First-principles data

SevenNet-l3i5 (machine-learned potential) predicts that the Ru-Cu-Al compound RuCu5Al4 (P3m1) (remark: without LO-TO splitting) has an ω_max(Γ) of 319 cm^-1.
PBEsol gives the Fe-Ni-Pb compound Fe2NiPb (P4/mmm) a C12 of 176.2 GPa, a C13 of 101.6 GPa, a C33 of 208.5 GPa, a C44 of 64.95 GPa, a largest on-site spin moment of 2.432 Bohr magnetons and a Poisson's ratio νH in the Hill approximation of 0.360.
PBEsol predicts that Ge2SSe3Sn2 (I4/mmm) has a computed energy band gap of 0.00 eV.
PBEsol predicts that the Sc-Zr-Cu-Al compound ScZr2Cu3Al3 (Amm2) has a volume per atom of 16.2 Å3/atom.
MACE-MPA-0 (machine-learned potential) gives the Mn-Ni-Ga compound Mn2NiGa3 (P4/mmm) a polycrystalline shear modulus in the Voigt-Reuss-Hill approximation of 50.29 GPa, a VRH-averaged elastic modulus E of 133.4 GPa, a C11 of 187.8 GPa, a C12 of 75.19 GPa, a C13 of 117.0 GPa and a C33 of 157.0 GPa.
SCAN predicts that Cd2PbSTe2 (Imm2) has a computed energy band gap of 1.22 eV.
vdW-DF2 predicts that GeSbZn (P-3m1) has a volume per atom of 31.2 Å3/atom.
PBEsol gives the manganese iron cobalt phosphide Mn2FeCoP4 (I-4) a net magnetization of 0.26 Bohr magnetons per atom.
PBEsol predicts that FePdAl2 (P4/mmm) has a C13 of 127.4 GPa, a C33 of 289.6 GPa, a C44 of 113.6 GPa, a Poisson's ratio νH in the Hill approximation of 0.265, an isotropic aggregate VP of 6.708 km/s and a vt (polycrystal) of 3.792 km/s.
HSE06 gives La2ScAlSe6 (Fm-3m) a computed energy band gap of 1.25 eV.
r2SCAN predicts that AsHf6P3Sc2 (Amm2) has a volume per atom of 18.4 Å3/atom.
r2SCAN predicts that the barium lanthanum tantalum oxide Ba2LaTaO6 (P2_1/c) (sheared by +2.25% between the [001] and [010] axes) has a mean NN distance of 2.181 Å, a minimum first-shell distance around Ta of 2.000 Å and a maximum first-shell bond length around tantalum of 2.013 Å.
PBEsol gives the titanium cobalt ruthenium germanide Ti2CoRuGe2 (Pmc2_1) a volume per atom of 14.1 Å3/atom.
rev-vdW-DF2 gives Pb2CaB6O12 (R-3) (-2.25% biaxial strain in the (0001) plane) a computed energy band gap of 4.07 eV.
PBEsol predicts that Mn6FeInO2 (Fm-3m) (-3.6% biaxial strain in the (001) plane) has a volume per atom of 11.5 Å3/atom.
PET-OMat-S (machine-learned potential) gives the niobium germanide Nb7Ge (I4/mmm) a volume per atom of 18.0 Å3/atom.
PBEsol gives the Ag-Cu-Ni-In compound AgCu4NiIn2 (Pm) a ΔHf of 0.00 eV per atom.
PBEsol predicts that the lanthanum bismuth scandium oxide LaBi4ScO9 (Cm) has a mean first-shell distance ⟨R⟩ for the Bi site of 2.472 Å.
LDA predicts that the Ag-La-Zr compound Ag3LaZr2 (P4/mmm) has an electronic DOS in a window of about ±0.2 eV centered on the Fermi energy of 1.127 states/eV per atom.
LAK predicts that CdHg3S3Se (Amm2) has a volume per atom of 28.3 Å3/atom.
PBEsol predicts that HfZrTi2O8 (P422) has a ΔHf of -3.36 eV per atom.
PBEsol gives MnSe4TeZn4 (I-4) an orientationally averaged effective hole mass (harmonic average) of 0.208 m0, a polycrystalline shear modulus in the Voigt-Reuss-Hill approximation of 23.53 GPa, a VRH-averaged elastic modulus E of 62.38 GPa, a C11 of 85.63 GPa, a C12 of 43.67 GPa and a C13 of 49.74 GPa.
PBEsol predicts that the Hf-Fe-Cu compound Hf2FeCu (P4/mmm) has a lowest Γ-point phonon frequency excluding acoustic modes (imaginary reported as negative) of 78.22 cm^-1.
HISS gives AgK5O2Se (P4/mmm) a computed energy band gap of 3.34 eV.
Measurements on unstrained C18H14N2S4 (P21/c) find a volume of 11.28 Å³/atom (295 K, diffraction). HSE06+D3(BJ) gives C18H14N2S4 (P2_1/c) ((100) in-plane biaxial strain of -0.5%) a volume per atom of 11.0 Å3/atom.
SevenNet-l3i5 (machine-learned potential) gives Al4InP4Sb (Imm2) a polycrystalline shear modulus in the Voigt-Reuss-Hill approximation of 32.56 GPa, a VRH-averaged elastic modulus E of 83.89 GPa, a Poisson's ratio νH in the Hill approximation of 0.288, a theoretical Vickers hardness (Hv, empirical model) of 4.916 GPa, an isotropic aggregate VP of 5.757 km/s and a vt (polycrystal) of 3.139 km/s.
r2SCAN predicts that the Ti-Nb-Fe compound Ti3NbFe (C2/m) (P = 8 GPa) has an electronic DOS in a window of about ±0.2 eV centered on the Fermi energy of 0.908 states/eV per atom.
rev-vdW-DF2 gives AlTeF (P-1) a mass density of 4.216 g/cm3, a mean NN distance of 2.105 Å, an a-axis length of 4.044 Å, a lattice constant b of 5.535 Å, a c lattice constant of 6.563 Å and a mean first-shell distance ⟨R⟩ for the Al site of 1.821 Å.
SOGGA11 predicts that the barium vanadium oxide Ba3V2O7 (I4/mmm) has an electronic DOS in a window of about ±0.4 eV centered on the Fermi energy of 0.383 states/eV per atom, a spin polarization around the Fermi energy of 9.60 % and a largest on-site spin moment of 0.188 Bohr magnetons.
r²SCAN+rVV10 gives TiSnTe4 (Cmc21) a ΔHf of -0.46 eV per atom.
WC gives KLiZnTe2 (I-4m2) an electron band mass of 0.17 m0.
r2SCAN gives the Fe-Co-Pt compound FeCo4Pt (P6/mmm) (sheared by +4.5% between the [0001] and [11-20] axes) (remark: doubtful: the average over energy may be far from the value at the Fermi level itself, and can even change the other way) an electronic DOS in a window of about ±0.2 eV centered on the Fermi energy of 0.731 states/eV per atom.